Simulation summary

## Sn2Pb5Se7 [Immm], Immm ordering, 29% unlike pairs
PET-OMAD-S (machine-learned potential) results
volume: 27.9 A^3/atom

## CoLa2MgC [P4/mmm], at p = 6 GPa
GGA-PBEsol results
volume: 19.7 A^3/atom

## Ga8Si3GeO4 [C2], biaxial ε∥ = -3%, (100) plane
r2SCAN meta-GGA results
distance from Ga to its farthest first-shell neighbor: 2.051 Å
out-of-plane strain ε⊥ for the (100) orientation: 2.436 %

## W7Nb [P4/mmm], uniaxial [110] strain of +3.6%, laterally clamped
HSE06 hybrid DFT results
computed energy band gap: 0.00 eV

## GaAl4P5 [I-4m2], on the lattice of GaAl4As5
HSE06 hybrid DFT results
remark: doubtful: the result may have an error that comes from the set-up or the analysis
compression modulus: 61 GPa

## Co2Ag3Cu3 [Amm2]
HSE06 hybrid DFT results
computed energy band gap: 0.00 eV

## Fe4Pd3Pt [I4/mmm]
PET-OMat-S (machine-learned potential) results
volume: 13.0 A^3/atom

## Ga2BiSb [P-4m2], P-4m2 order with 67% unlike pairs
GGA-PBEsol results
volume: 30.1 A^3/atom

## SbAlPAs [I41md]
PET-MAD-S 1.6 (machine-learned potential) results
wavenumber of the lowest-lying optical phonon at the Brillouin zone centre (negative if imaginary): -125.0 1/cm

## Na2CrO4 [R-3], -1% biaxial strain in the (0001) plane
r2SCAN meta-GGA results
wavenumber of the lowest-lying optical phonon at the Brillouin zone centre (negative if imaginary): 52.99 1/cm
mean electronic dielectric constant ε∞: 2.575
long-wavelength refractive index n∞ averaged over polarisation directions: 1.605
optical birefringence (extraordinary minus ordinary): 0.004
experiment: unstrained Na2CrO4 (Cmcm): refractive index 1.765 (powder, at 589 nm, least principal value, grain immersion in white light)

## spinel Ni2GeO4, at p = 2.5 GPa
r2SCAN meta-GGA results
volume: 9.8 A^3/atom

## NbHfSe4 [P-3m1]
r2SCAN+rVV10 results
average DOS within approximately ±0.4 eV of the Fermi level: 0.355 states/eV per atom
shear modulus (VRH average): 27.40 GPa
polycrystalline Young's modulus (Hill): 66.47 GPa
elastic tensor component C11: 130.8 GPa
elastic tensor component C12: 27.74 GPa
elastic tensor component C13: 10.65 GPa

## La2SbTe [Cmme]
r2SCAN meta-GGA results
Debye temperature derived from elastic moduli: 222.8 K

## Al2Ir3Mn [P4/mmm]
MACE-MPA-0 (machine-learned potential) results
remark: not the ground state
shear modulus (VRH average): 109.3 GPa
polycrystalline Young's modulus (Hill): 287.1 GPa
elastic tensor component C11: 368.7 GPa
elastic tensor component C12: 179.5 GPa
elastic tensor component C13: 217.9 GPa
elastic tensor component C33: 342.9 GPa

## In2AuPd2Co [P-4m2]
GGA-PBEsol results
average DOS within approximately ±0.2 eV of the Fermi level: 0.948 states/eV per atom
spin polarization ratio near the Fermi energy: -71.40 %
maximum local spin moment: 1.362 Bohr magnetons

## Fe4MoTa [P-3m1], biaxial ε∥ = -1.2%, (0001) plane
MACE-MPA-0 (machine-learned potential) results
strain energy per atom: 3.833 meV/atom
average in-plane stress (tensile positive): -4.115 GPa

## Al2CaAs2 [P63/mmc]
GGA-PBEsol results
shear modulus (VRH average): 40.29 GPa
polycrystalline Young's modulus (Hill): 99.38 GPa
elastic tensor component C11: 122.0 GPa
elastic tensor component C12: 34.99 GPa
elastic tensor component C13: 33.47 GPa

## PtFr2H4 [I4/mmm]
HSE06 hybrid DFT results
ΔEf: -0.42 eV/atom

## Ti2Al2O7 [C2/m]
GGA-PBEsol results
harmonic mean of the directional hole effective masses: 1.494 m₀

## TiTa3Be8 [Fmmm]
HISS results
computed energy band gap: 0.00 eV

## MnH2 [I4/mmm]
MS-B86bl results
remark: not the ground state
average DOS within approximately ±0.4 eV of the Fermi level: 0.367 states/eV per atom
maximum local spin moment: 3.182 Bohr magnetons

## InGa3As2Bi2 [Pmm2]
DFT-LDA results
remark: doubtful: it includes the strain energy of another functional's geometry
ΔEf: -0.06 eV/atom

## CdZnSSe [P63mc]
Hartree-Fock results
strong-absorption onset (α = 10 μm⁻¹): 8.756 eV
reflectivity at 589 nm: 8.681 %
RI at 589 nm: 1.835
extinction coefficient at 589 nm: 0.000
RI at 193 nm: 2.013
extinction coefficient at 193 nm: 0.000

## Sb2SO6 [Ccce]
r2SCAN meta-GGA results
computed direct gap Eg,dir: 2.000 eV